Simulation summary

Task: estimate the DFT-r2SCAN result for AlB7N8 [P3m1, No. 156].
Answer: lowest optical phonon at the zone centre (negative if imaginary) 135.2 cm⁻¹, mean lattice thermal conductivity at 300 K 250.6 W/(m K), lattice thermal conductivity across the c axis at 300 K 318.4 W/(m K), lattice thermal conductivity along the c axis at 300 K 115.0 W/(m K) and mean lattice thermal conductivity at 300 K with a single isotope of each element 336.4 W/(m K)

Task: estimate the PET-OMAD-S (machine-learned potential) result for Be2CaP2 [P-3m1, No. 164].
Answer: elastic constant C44 52.94 GPa, Poisson's ratio (Hill average) 0.207, longitudinal speed of sound in a polycrystal 8.084 km/s, transverse speed of sound in a polycrystal 4.911 km/s and elastic Debye temperature 646.4 K

Task: estimate the DFT-r2SCAN result for GaCo3Mg2 [R-3m, No. 166] (-2% (0001) biaxial strain).
Answer: lowest optical phonon at the zone centre (negative if imaginary) 147.9 cm⁻¹

Task: estimate the DFT-PBEsol result for ZnMgCs2STe2 [Cm, No. 8].
Answer: transverse speed of sound in a polycrystal 1.599 km/s and elastic Debye temperature 163.3 K

Task: estimate the MACE-MPA-0 (machine-learned potential) result for CdHg2In3Sb3S3 [Cm].
Answer: energy of formation -0.21 eV/atom

Task: estimate the LAK result for GeHfO3 [R3m].
Answer: mean electron mass 0.63 m_e

Q: What does DFT-r2SCAN give for VCs2I3F [Immm, No. 71]?
A: The largest spin moment on one atom is 2.459 μB.

Task: estimate the HISS+SOC result for Al5As4Sb [R3m, No. 160] (at the lattice parameters of Ga5As4Sb).
Answer: computed band gap 1.15 eV

Task: estimate the DFT (LDA) result for AlAgSe2 [R-3m, No. 166].
Answer: computed smallest direct gap 1.182 eV
In experiments on AlAgSe2 (I-42d), the band gap is 2.55 eV.

Task: estimate the optB88-vdW result for Sr2CN2F2 [P-3m1, No. 164] ([1-100] axis strained by +1%, remaining dimensions unchanged).
Answer: energy relative to the unstrained cell 0.560 meV/atom and uniaxial stress, positive in tension 1.052 GPa

Task: estimate the TM result for CdZn2O3 [P3m1].
Answer: computed band gap 0.00 eV

Q: What does WC give for Al3NiCuIrZr3 [P-6, No. 174]?
A: The energy of formation is -0.70 eV/atom.

Task: estimate the HISS result for Bi2CuNi [P-3m1, No. 164].
Answer: elastic Debye temperature 217.3 K

Q: What does evGW0@r2SCAN give for AgYS2 [P-421m, No. 113] (at the lattice parameters of YAgSe2)?
A: The computed smallest direct gap is 2.394 eV.

Task: estimate the DFT-r2SCAN result for AlGaS3 [Cc, No. 9] (+0.5% axial strain in the [001] direction).
Answer: volume 22.0 Å³/atom

Q: What does DFT-HSE06 give for ZnSiP2 [Cm, No. 8]?
A: The highest zone-centre vibration of the computed cell is 525.0 cm⁻¹.

Q: What does DFT-PBEsol give for SnMgZr4 [I422, No. 97] (at the lattice parameters of Zr4AlSn)?
A: The phonon-limited resistivity at 300 K is 84.9 μΩ cm.

Task: estimate the PBEsol on HSE06 bands + SOC result for MoWS4 [P-6m2, No. 187] (+4.5% (0001) biaxial strain).
Answer: electron mobility at 300 K (mean over directions) 329.6 cm²/(V s), electron mobility at 300 K (in the strained plane, on average) 494.5 cm²/(V s), electron mobility at 300 K (normal to the strained plane) 0.003 cm²/(V s), hole mobility at 300 K (mean over directions) 1225 cm²/(V s), hole mobility at 300 K (in the strained plane, on average) 1594 cm²/(V s) and hole mobility at 300 K (normal to the strained plane) 487.7 cm²/(V s)

Task: estimate the DFT-HSE06 result for Au3Ag3O4 [R-3m, No. 166].
Answer: bulk modulus 43 GPa

Q: What does DFT-PBEsol give for CdSn5Se6 [C2/m, No. 12]?
A: The lowest optical phonon at the zone centre (negative if imaginary) is 40.37 cm⁻¹.

Q: What does DFT-PBEsol give for MoHf2N3 [Immm, No. 71]?
A: The density of states within about 0.2 eV of the Fermi level is 0.359 states/eV per atom, the shear modulus (Hill average) is 113.0 GPa, the Young's modulus (Hill average) is 301.3 GPa, the Poisson's ratio (Hill average) is 0.333, the longitudinal speed of sound in a polycrystal is 5.999 km/s and the transverse speed of sound in a polycrystal is 3.003 km/s.

Q: What does PET-OMat-S (machine-learned potential) give for LaScGa2 [P4/mmm]?
A: The shear modulus (Hill average) is 22.33 GPa, the Young's modulus (Hill average) is 59.82 GPa, the elastic constant C11 is 67.52 GPa, the elastic constant C12 is 62.40 GPa, the elastic constant C13 is 51.50 GPa and the elastic constant C33 is 96.62 GPa.

Q: What does DFT-r2SCAN give for NiTiGe [Pnma, No. 62] (+1% axial strain in the [010] direction)?
A: The lattice constant a is 6.208 Å, the lattice constant b is 3.762 Å, the lattice constant c is 7.069 Å, the density is 7.209 g/cm³, the mean distance to the nearest neighbour is 2.443 Å and the shortest distance from Ge to its first shell of neighbours is 2.359 Å.
As measured, NiTiGe (Pnma) has a = 6.244, b = 3.747, c = 7.147 Å (powder, experimental cell quoted from ICSD 53862, on the paper's own axes). As measured, unstrained NiTiGe (NiTiSi type, Pnma) has a density of 7.11 g/cm³ (293 K, X-ray density, X-ray diffraction).

Task: estimate the DFT-HSE06 result for Ti2Hf2Se3S5 [P1, No. 1].
Answer: computed band gap 0.81 eV